Simulation summary

| formula | space group | system | method | remark | result | expt. |
|---|---|---|---|---|---|---|
| fcc tin | - | - | GFN1-xTB (tight binding) | - | G_VRH 67.14 GPa; Young's modulus E in the Hill approximation 179.8 GPa; energy per atom referenced to the I4/mmm structure -57.72 meV/atom; VRH Poisson's ratio 0.339; longitudinal wave velocity of the polycrystalline aggregate 5.304 km/s; polycrystalline transverse sound velocity 2.615 km/s | Sn (I41/amd): shear modulus 17.2 GPa, Poisson's ratio 0.33 (293 K, annealed), longitudinal speed of sound 3.32 km/s (293 K, isotropic solid), transverse speed of sound 1.67 km/s (293 K, isotropic solid); Sn (β, I41/amd): Young's modulus 54 GPa |
| NiCu₄ | C2/m, No. 12 | ε_biax = -1% in the (100) plane | LDA | - | lattice parameter a 8.212 Å; cell parameter along the b axis 2.452 Å; lattice parameter c 6.005 Å; D_calc 9.785 g cm⁻³; mean distance to the closest neighbouring atom 2.440 Å; distance from nickel to the closest atom in its first coordination shell 2.445 Å | - |
| B82 Ni₂In | - | - | PBEsol | - | enthalpy of formation -0.05 eV atom⁻¹ | - |
| nickel phosphorus trisulfide | C2/m, No. 12 | - | PBE+D3(BJ) | - | distance from phosphorus to the closest atom in its first coordination shell 2.038 Å; distance from phosphorus to the furthest atom in its first coordination sphere 2.176 Å | - |
| HgZnTe2 | R3m | - | Stillinger-Weber (force field) | - | elastic modulus C44 13.70 GPa; VRH Poisson's ratio 0.341; longitudinal wave velocity of the polycrystalline aggregate 3.178 km/s; polycrystalline transverse sound velocity 1.562 km/s; Debye temperature (elastic) 166.4 K | - |
| ordered Sb₂Se₀.₇₅Te₀.₂₅ | P3m1, No. 156 | (0001) biaxial strain, ε∥ = -3.6%, ε⊥ = 0 | PBEsol | - | calculated E_gap 0.00 eV | - |
| In₆AlSb₇ | I4̄m2, No. 119 | - | PET-OMAD-S (machine-learned potential) | - | elastic modulus C44 28.96 GPa; VRH Poisson's ratio 0.293; empirical-model Hv 3.252 GPa; longitudinal wave velocity of the polycrystalline aggregate 3.657 km/s; polycrystalline transverse sound velocity 1.977 km/s; Debye temperature (elastic) 203.2 K | - |
| 3C-silicon carbide | F4̄3m, No. 216 | pressure: 5 GPa | PBE | - | volume per atom 10.3 A^3/atom | SiC (F-43m) at ambient pressure: volume 10.35 Å³/atom (diffraction) |
| K₂HCl | P4/mbm, No. 127 | at the lattice parameters of Tl₂HCl | HSE06@PBE | - | calculated minimum direct energy gap 4.958 eV | - |
| SnGe₂S₃ | P4/mmm, No. 123 | - | MACE-MPA-0 (machine-learned potential) | - | volume per atom 21.9 A^3/atom | - |
| MgZn₂Te₃ | Imm2, No. 44 | - | LDA | - | calculated E_gap 1.55 eV | - |
| ordered InCl₀.₅Br₀.₅ | - | 2D form | PBEsol | doubtful | electron affinity χ 2.71 eV | - |
| Ba₂FeTeO₆ | P4/mmm, No. 123 | P4/mmm chemical order, 33% hetero-pairs | PBEsol | - | density of electronic states g(E) within roughly 0.4 eV on either side of the Fermi level 0.245 states/eV per atom; spin polarization near EF -45.04 %; largest local magnetic moment (spin contribution) 3.433 μB; energy relative to the Fm3̄m ordering 38.00 meV/atom | - |
| ilmenite cadmium metastannate | R3̄, No. 148 | (0001) biaxial strain, ε∥ = -1.5%, ε⊥ = 0 | PBEsol+D3 | - | E_strain 7.648 meV/atom; ⟨σ∥⟩ (tension positive) -6.546 GPa | - |
| RuRh | R3̄m, No. 166 | - | PBE | - | density of electronic states g(E) within roughly 0.2 eV on either side of the Fermi level 1.076 states/eV per atom; mean carrier speed at the Fermi energy 5.985 10⁵ m/s | - |
| ilmenite-type magnesium metasilicate | - | ε_biax = -2% in the (0001) plane | PBE | - | CBM effective mass 0.40 mₑ | - |
| Ti2ZrMoSi4 | Pmm2 | - | PBEsol | - | density of electronic states g(E) within roughly 0.2 eV on either side of the Fermi level 0.651 states/eV per atom | - |
| MgCd₃Zn₃O₇ | Cm, No. 8 | under uniaxial strain of +1.6% in the [001] direction, other dimensions fixed | PBE | - | mean distance to the closest neighbouring atom 2.070 Å; distance from zinc to the closest atom in its first coordination shell 2.001 Å; distance from zinc to the furthest atom in its first coordination sphere 2.041 Å | - |
| cubic perovskite PbMoO3 | Pm-3m | - | PBEsol | - | volume per atom 12.6 A^3/atom | - |
| Cs₂KInI₆ | Fm3̄m, No. 225 | - | PBEsol | - | CBM effective mass 0.31 mₑ | - |
| CoCdSb2S2 | Pm | - | SevenNet-l3i5 (machine-learned potential) | - | volume per atom 21.2 A^3/atom | - |
| CuRuRhNi | F4̄3m, No. 216 | at the lattice parameters of CuRuCoNi | r2SCAN | - | magnetic moment 0.06 Bohr magnetons per atom | - |
| ordered CdSe₀.₂₅Te₀.₇₅ | R3m, No. 160 | pressure: 6 GPa | PBE | - | (V − V0)/V0 -11.43 % | - |
| In₆Te₂Se₃S | Cm, No. 8 | - | r²SCAN+D3(BJ) | - | enthalpy of formation -0.59 eV atom⁻¹ | - |